formula; space group; case; theory; remark; result; expt.
ordered Sn0.5Ge0.5SSe; No. 156; P substitutional on Se (P_Se) (next to 3 Ge), 1 of 8 replaced; r2SCAN+D3(BJ); -; "a 3.641 Å; unit-cell edge length c 11.91 Å; average distance from the dopant site to its 3 nearest neighbors 2.414 Å; change in average atomic volume -0.765 %"; -
HfMoSb4; No. 8; -; r2SCAN meta-GGA; -; "a 10.31 Å; lattice constant b 3.669 Å; unit-cell edge length c 8.438 Å"; -
Ga6AlP3As4; Cm; -; r2SCAN meta-GGA; -; "a 6.834 Å; lattice constant b 3.942 Å; unit-cell edge length c 22.65 Å"; -
SrMnPdAs2; No. 119; -; DFT (PBEsol); -; "a 4.165 Å; unit-cell edge length c 11.25 Å; crystallographic density Dx 6.788 g cm⁻³; mean nearest-neighbour distance 2.647 Å; shortest interatomic distance 2.488 Å"; -
Mn4GeS8; No. 166; -; r2SCAN meta-GGA; -; "a 6.942 Å; unit-cell edge length c 17.90 Å"; -
CdZn2Se3; No. 156; Ga substitutional on Zn (Ga_Zn) (site 1 of 2), 1 of 8 replaced; r2SCAN meta-GGA; -; "a 4.140 Å; unit-cell edge length c 10.19 Å; average distance from the dopant site to its 4 nearest neighbors 2.556 Å; change in average atomic volume 1.859 %"; -
LaRhNiSi2; No. 129; -; r2SCAN meta-GGA; -; "a 4.113 Å; unit-cell edge length c 9.865 Å; crystallographic density Dx 7.098 g cm⁻³; mean nearest-neighbour distance 2.538 Å; shortest interatomic distance 2.368 Å"; -
Pb2ZrNbO6; R3m; Ag substituting for Pb (site 1 of 2), 1 in 8; r2SCAN meta-GGA; -; "a 5.810 Å; unit-cell edge length c 14.31 Å; average distance from the dopant site to its 3 nearest neighbors 2.838 Å; change in average atomic volume -1.018 %"; -
Zn2HfO4; Pbam; Nb substituting for Hf, 1 in 4; r2SCAN meta-GGA; -; "a 5.222 Å; lattice constant b 9.623 Å; unit-cell edge length c 3.244 Å; average distance from the dopant site to its 6 nearest neighbors 2.093 Å; change in average atomic volume -0.073 %"; -
Sn3Ge7Si2; No. 156; -; r2SCAN meta-GGA; -; "a 4.115 Å; unit-cell edge length c 20.64 Å"; -
chalcopyrite-type CuPN2; -; -; HSE06 hybrid DFT; -; "a 4.486 Å; unit-cell edge length c 7.637 Å"; a = 4.503, c = 7.616 Å (powder X-ray diffraction)
NaIrS2; No. 164; -; HSE06 hybrid DFT; -; "a 3.625 Å; unit-cell edge length c 6.293 Å; crystallographic density Dx 6.477 g cm⁻³; mean nearest-neighbour distance 2.516 Å; shortest interatomic distance 2.392 Å"; -
V3Ni5; Pbam; Nb substituting for V (next to 8 Ni and 4 V), 1 in 12; r2SCAN meta-GGA; -; "a 5.146 Å; lattice constant b 10.27 Å; unit-cell edge length c 3.461 Å; average distance from the dopant site to its 12 nearest neighbors 2.599 Å; change in average atomic volume 1.495 %"; -
Ru2Co2CuAl5; P4/mmm; -; r2SCAN meta-GGA; -; "a 2.959 Å; unit-cell edge length c 14.24 Å; crystallographic density Dx 6.903 g cm⁻³; mean nearest-neighbour distance 2.512 Å; shortest interatomic distance 2.497 Å"; -
SrAgCuSi2; I-4m2; Pb substituting for Si, 1 in 10; r2SCAN meta-GGA; -; "a 4.340 Å; unit-cell edge length c 10.32 Å; average distance from the dopant site to its 5 nearest neighbors 2.792 Å; change in average atomic volume 3.620 %"; -
CuSn2GaO4; No. 12; N substitutional on O (N_O) (next to 1 Ga and 3 Sn), 1 of 16 replaced; r2SCAN meta-GGA; -; "a 11.55 Å; lattice constant b 3.363 Å; unit-cell edge length c 6.095 Å; average distance from the dopant site to its 4 nearest neighbors 2.083 Å; change in average atomic volume 1.113 %"; -
LaPd6Cu6; No. 12; -; r2SCAN meta-GGA; -; "a 9.947 Å; lattice constant b 8.832 Å; unit-cell edge length c 4.993 Å"; -
YPt2Al; No. 194; -; r2SCAN meta-GGA; -; "a 4.312 Å; unit-cell edge length c 9.261 Å; crystallographic density Dx 11.27 g cm⁻³; mean nearest-neighbour distance 2.686 Å; shortest interatomic distance 2.602 Å"; -
Na2SiTeO6; No. 146; Se substitutional on Te (Se_Te), 1 of 4 replaced; HSE06 hybrid DFT; -; "a 4.926 Å; unit-cell edge length c 15.99 Å; average distance from the dopant site to its 6 nearest neighbors 1.801 Å; change in average atomic volume -1.923 %"; -
Mg3Ag2Al7; R-3m; Ge substituting for Al (7-fold site), 1 in 28; r2SCAN meta-GGA; doubtful: the cells may differ in a second way, such as a distortion that only some of them made, so their differences needn't come from the stated change; "a 5.418 Å; unit-cell edge length c 25.99 Å; change in average atomic volume 0.235 %"; -
CoCuO3; No. 148; Fe substitutional on Co (Fe_Co), 1 of 8 replaced; r2SCAN meta-GGA; -; "a 4.839 Å; unit-cell edge length c 13.32 Å; average distance from the dopant site to its 6 nearest neighbors 1.859 Å; change in average atomic volume 0.576 %"; -
YAlGe; No. 139; Hf substitutional on Y (Hf_Y), 1 of 10 replaced; r2SCAN meta-GGA; -; "a 4.099 Å; unit-cell edge length c 14.27 Å; average distance from the dopant site to its 9 nearest neighbors 2.907 Å; change in average atomic volume -1.532 %"; -
Rb4I4Cl23F; No. 8; -; DFT (PBEsol); doubtful: the cell may not be fully relaxed; "a 22.39 Å; lattice constant b 8.517 Å; unit-cell edge length c 13.33 Å"; -
perovskite RbUO3; -; Rb-site K, 1 in 7; DFT (PBEsol); -; "a 4.307 Å; average distance from the dopant site to its 12 nearest neighbors 3.031 Å; change in average atomic volume -0.249 %"; -